{"formula": "hexagonal Al3PdSc3Si2", "sg": "P-62m", "xc": "rSCAN", "calculated E_g [eV]": 0.00}
{"formula": "rhombohedral ordered Mg0.5Cd0.5S", "sg": "R3m", "case": "at a pressure of 1.5 GPa", "xc": "HSE12", "calculated E_g [eV]": 3.37}
{"formula": "tetragonal Au4V", "sg": "I4/mmm", "case": "biaxially strained by +3% in the (001) plane", "xc": "DFT-r2SCAN", "calculated E_g [eV]": 0.00}
{"formula": "Be2Ti", "sg": "P6/mmm", "xc": "HISS", "calculated E_g [eV]": 0.00, "measured": "Be2Ti (Fd-3m): band gap = 0 eV (a metal, no gap)"}
{"formula": "HfNb5N6", "sg": "P-6m2", "xc": "r²SCAN+SOC", "calculated E_g [eV]": 0.00}
{"formula": "monoclinic CsKO3Pb2", "sg": "C2", "xc": "DFT-HSE06", "calculated E_g [eV]": 2.58}
{"formula": "rhombohedral Br6GePbRb2", "sg": "R-3", "case": "at a pressure of 3 GPa", "xc": "DFT-HSE06", "calculated E_g [eV]": 1.75}
{"formula": "rhombohedral GaS", "sg": "R-3m", "xc": "HSE06+D3(BJ)", "calculated E_g [eV]": 2.42, "measured": "GaS (3-layer polytype, R-3m): band gap = 2.55 eV (film, room-temperature photoluminescence)"}
{"formula": "rhombohedral Cr3FeMo2", "sg": "R-3m", "case": "at a pressure of 12 GPa", "xc": "DFT-HSE06", "calculated E_g [eV]": 0.00}
{"formula": "rhombohedral Al3PdZr2", "sg": "R-3m", "case": "uniaxially strained by +3% along [1-100]", "xc": "DFT-HSE06", "calculated E_g [eV]": 0.00}
{"formula": "orthorhombic ordered In0.8Ga0.2Sb", "sg": "Imm2", "xc": "DFT-HSE06", "calculated E_g [eV]": 0.28, "measured": "In0.8Ga0.2Sb (alloy, F-43m): band gap = 0.23 eV (polycrystal, 300 K, electrical and optical)"}
{"formula": "monoclinic ordered Rb2PtSTe0.5Se0.5", "sg": "Cm", "xc": "AK13", "calculated E_g [eV]": 1.74}
{"formula": "monoclinic SSi3Te2Y6", "sg": "C2/m", "xc": "HSE12", "calculated E_g [eV]": 0.00}
{"formula": "Cs2MgCl4", "sg": "I4/mmm", "case": "on the lattice of Cs2CdCl4", "xc": "DFT-PBEsol", "calculated E_g [eV]": 4.62}
{"formula": "tetragonal ordered CuIn0.5Al0.5S2", "sg": "I-42m", "case": "uniaxially strained by -3% along [001]", "xc": "HISS", "calculated E_g [eV]": 2.39}
{"formula": "tetragonal Ag2CaCu2", "sg": "I4/mmm", "xc": "DFT-HSE06", "calculated E_g [eV]": 0.00}